compound  symmetry  case  functional  result  measured
In2AlN3  P3m1  -  PBE  theoretical maximum gap around the Fermi energy 0.295 eV; theoretical electronic gap between occupied and empty levels 0.295 eV  -
luzonite-type In0.75Ga0.25As  P-43m  -  HSE03  theoretical maximum gap around the Fermi energy 0.672 eV; theoretical electronic gap between occupied and empty levels 0.672 eV  In0.75Ga0.25As (alloy, F-43m): band gap 0.57 eV (13 K, photoluminescence)
CuAu-type In0.5Ga0.5P  -  neutral In self-interstitial, 32-atom supercell  PBEsol  theoretical maximum gap around the Fermi energy 0.874 eV; theoretical electronic gap between occupied and empty levels 0.000 eV  undoped In0.5Ga0.5P (alloy, F-43m): band gap 1.85 eV (direct)
ordered SnZr0.5Ti0.5O3  R3m  Hf dopant on a Zr site, 1 out of 4  PBE0  theoretical maximum gap around the Fermi energy 3.923 eV; theoretical electronic gap between occupied and empty levels 3.923 eV  -
SnZrS3Se  P3m1  P dopant on a S site (site 2 of 3), 1 out of 12  LDA  theoretical maximum gap around the Fermi energy 0.455 eV; theoretical electronic gap between occupied and empty levels 0.000 eV  -
ordered GaSe0.625S0.375  P3m1  P dopant on a S site (site 3 of 3), 1 out of 9  r2SCAN+D3(BJ)  theoretical maximum gap around the Fermi energy 0.946 eV; theoretical electronic gap between occupied and empty levels 0.000 eV  -
alpha-quartz germania  P3221  neutral Ge self-interstitial, 27-atom supercell  HSE06@PBE  theoretical maximum gap around the Fermi energy 2.693 eV; theoretical electronic gap between occupied and empty levels 2.693 eV  undoped GeO2 (hexagonal, quartz type, P3121): band gap 6.6 eV
MgCaO2  R-3m  neutral Mg vacancy, 28-atom cell  PBEsol0  theoretical maximum gap around the Fermi energy 5.459 eV; theoretical electronic gap between occupied and empty levels 0.000 eV; net magnetic moment of the simulation cell (spin only) 2 μ_B; largest local spin magnetic moment μ_spin 0.257 μ_B  -